Computed values

Compound, Space group, Theory, Remark, Atomic volume [Å^3/atom], experiment
CdCl2-type CoCl2, R-3m, revPBE+D3, D3 may have made this false, 20.0, volume 21.09 Å³/atom (diffraction)